DFT results

compound  symmetry  system  method  remark  result  observed
LiHTe  No. 26  +0.75% biaxial strain in the (100) plane  HSE06@PBE  -  theoretical smallest valence-to-conduction band gap at the same k-point 2.744 eV  -
Pb<sub>4</sub>Zn<sub>2</sub>Se<sub>5</sub>Te  No. 164  -  PBEsol  without LO-TO splitting  highest Γ-point phonon frequency 158 cm-1  -
Ga2Si2O7  C2/m  -  PBEsol+D3(BJ)  doubtful: it includes the strain energy of another functional's geometry  formation enthalpy -2.38 eV atom⁻¹  -
A15 Nb<sub>3</sub>Sn  -  -2% biaxial strain in the (110) plane  optB86b-vdW  doubtful: the cells may differ in a second way, such as a distortion that only some of them made, so their differences needn't come from the stated change  density of states within about 0.2 eV of the Fermi energy 1.250 states/eV per atom  -
Mn2Au4Zn3  C2/m  -  HSE06  -  theoretical band gap 0.00 eV  -
Ti<sub>2</sub>Ni<sub>4</sub>SnGa  No. 123  -  PET-OMat-S (machine-learned potential)  -  isotropic shear modulus μ (Hill approximation) 38.08 GPa; Young's modulus (Voigt–Reuss–Hill average) 105.3 GPa; elastic stiffness c11 202.2 GPa; elastic stiffness c12 111.7 GPa; elastic stiffness c13 134.1 GPa; elastic stiffness c33 175.8 GPa  -
TiZnGa<sub>2</sub>  No. 123  -  TM  -  density of states within about 0.2 eV of the Fermi energy 0.272 states/eV per atom; mean carrier speed at the Fermi energy 6.911 10⁵ m/s  -
NbNi<sub>5</sub>Pd<sub>3</sub>  No. 44  -  r2SCAN  -  density ρ 10.19 g/cm3; nearest-neighbor distance averaged over all atoms 2.559 Å; unit cell dimension a 3.600 Å; unit-cell parameter b 7.980 Å; unit-cell edge length c 8.008 Å; Ni-site bond length averaged over the 12 nearest neighbours 2.618 Å  -
C<sub>20</sub>H<sub>14</sub>MnS<sub>10</sub>  No. 2  -  LDA+U  -  maximum site-projected spin moment 4.367 μB  -
MgCdIn<sub>4</sub>Se<sub>8</sub>  No. 160  -  HSE06  -  theoretical smallest valence-to-conduction band gap at the same k-point 0.517 eV  -
tetragonal Ag₄CuAuNb₂Te₈  I4̄m2  at 4.5 GPa  HSE06  -  theoretical band gap 1.53 eV  -
LaPt2Ga  P63/mmc  -  r2SCAN  -  formation enthalpy -1.09 eV atom⁻¹  -
Hf<sub>2</sub>CTe  No. 194  -  HSE06  -  density of states within about 0.2 eV of the Fermi energy 0.154 states/eV per atom  -
LaPd6As  P4/mmm  -  PBEsol  -  volume per atom 16.4 A^3/atom  -
urea (CH<sub>4</sub>N<sub>2</sub>O)  -  -  HSE12s  -  theoretical band gap 6.82 eV  optical gap 6.18 eV (optical data)
Pb3SnMgTe5  R3m  -1% uniaxial strain along [11-20]  LDA  -  harmonic mean of the directional hole effective masses 0.126 m_0  -
UWN<sub>4</sub>  No. 123  +1.5% biaxial strain in the (001) plane, other dimensions held  WC  -  density of states within about 0.2 eV of the Fermi energy 0.417 states/eV per atom  -
Al<sub>2</sub>GeS  No. 122  at 6 GPa  PBEsol  -  energy at which optical absorption first reaches 10 per micrometre 2.087 eV; R at 589 nm 39.19 %; index of refraction at 589 nm 4.287; k (589 nm) 0.496; index of refraction at 193 nm 1.551; k (193 nm) 2.152  -
EuZnIn  No. 44  +1.6% biaxial strain in the (001) plane, other dimensions held  r2SCAN  -  density of states within about 0.2 eV of the Fermi energy 0.983 states/eV per atom; electron spin polarization in an energy window around E<sub>F</sub> 71.92 %; maximum site-projected spin moment 6.970 μB; strain-induced change in total energy 4.092 meV/atom; average of the two in-plane principal stresses (tension taken as positive) 1.606 GPa  -
Ag<sub>2</sub>Al<sub>5</sub>  No. 12  -  PBEsol  -  Debye temperature Θ<sub>D</sub> from the average sound velocity 310.3 K  -
Ca2Ni2O5  P4/mmm  +3.6% biaxial strain in the (110) plane  HSE06  -  strain-induced change in total energy 26.45 meV/atom; average of the two in-plane principal stresses (tension taken as positive) 10.26 GPa  -
Mg<sub>3</sub>IrO<sub>6</sub>  No. 148  -  AM05  -  volume per atom 10.9 A^3/atom  -
SnPTe3  R-3  -  rev-vdW-DF2  -  density of states within about 0.2 eV of the Fermi energy 0.145 states/eV per atom  -
chalcopyrite AgGaSe2  I-42d  -  rSCAN  -  energy at which optical absorption first reaches 10 per micrometre 2.246 eV; R at 589 nm 27.67 %; index of refraction at 589 nm 3.174; k (589 nm) 0.362; index of refraction at 193 nm 2.206; k (193 nm) 1.849  refractive index 2.8 (chalcopyrite)